Calculated properties

With r2SCAN, we obtain for YNi27Si26 in Pm-3m, #221 a mass per unit volume of 6.53 g cm⁻³, an E_hull (compound itself excluded from the hull) of 282 meV per atom, an atomisation energy per atom of 4.88 eV per atom and a Fermi-level density of states of 0.31 per eV per atom. Experiment gives CeCu2In (Fm-3m) a volume of 19.57 Å³/atom (diffraction). With RPBE, we obtain for Heusler CeCu2In (compare: mixture) a volume V from the Hammer–Hansen–Nørskov functional (RPBE) of 20.04 A^3/atom, a ΔEf (RPBE) of -0.261 eV per atom and a largest atomic magnetic moment calculated with the RPBE functional of 0.54 μ_B. With r²SCAN, against HSE06's band edges, we obtain for interstitial N in LaBiO3 in R3c, #161 a position of the defect's donor level below E_CBM of 2.65 eV, an acceptor level position above Ev of 1.85 eV and a deepest defect energy level (above the VBM or below the CBM, whichever is closer) of 2.15 eV. Calculations on a (001)-oriented BiScS3 surface in P21/m, #11 with the study of adsorption in HSE06 (starting from r²SCAN+rVV10's structures) yield an Ead of O using HSE06 of 2.41 eV. With r2SCAN, we obtain for PtGeSe in Pca21, #29 a ΔEf of -0.62 eV per atom. Calculations on interstitial Cu in MgHg2Se3 in Imm2, #44 with r²SCAN+rVV10 yield a relaxation volume of one Cu interstitial of 19.0 Å³ and a difference in total cell magnetic moment (with minus without one interstitial Cu atom) of 0.00 μ_B. Calculations on a (211)-oriented cubic perovskite CsCdBr3 surface in Pm-3m, #221 with the study of adsorption in HSE06 (starting from r²SCAN+rVV10's structures) yield an adsorption energy E_ads of CO calculated with the HSE06 hybrid functional of -0.08 eV. In experiments on Cd0.25Zn0.75Se (alloy, F-43m), the band gap is 2.46 eV (film, 15 K, photoluminescence). With HSE06, we obtain for ordered Cd0.25Zn0.75Se in P-43m, #215 a calculated bandgap energy of 2.15 eV. Calculations on AgZn2BO4 in I-42m with the study of doping limits (r²SCAN, against HSE06's band edges) yield an n-type Fermi-level pinning position below the conduction band edge of 1.20 eV and a p-type pinning energy relative to the VBM of 0.21 eV. With r2SCAN, we obtain for Tl3SbO7 in Cmcm a bulk modulus K of 147 GPa. With r2SCAN, we obtain for a (104)-oriented ZrNi2Si2 surface in I4/mmm, #139 (spin-unpolarized) a surface formation energy of 1.98 J m-2. Calculations on Zr7TaPd16Ga8 in Fm-3m, #225 with r2SCAN yield a mass per unit volume of 9.76 g cm⁻³, an E_hull (compound itself excluded from the hull) of 67 meV per atom, an atomisation energy per atom of 4.95 eV per atom and a Fermi-level density of states of 0.64 per eV per atom. As measured, Co2Te3O8 (C2/c) has a formation enthalpy of -1514 kJ/mol (powder, 298.15 K, acid-solution calorimetry in 5 N HCl). With r²SCAN+rVV10, we obtain for spiroffite-type Co2Te3O8 a ΔEf of -1.18 eV per atom. Calculations on NaCdSbS3 in C2/c, #15 with r²SCAN+rVV10 yield a net spin moment of 0.00 μB per atom. With r2SCAN, we obtain for CaMgTi2O6 in P42mc, #105 a net spin moment of 0.00 μB per atom. Calculations on BaPtIn6 in P4/mmm with r²SCAN+rVV10 yield a calculated bandgap energy of 0.00 eV.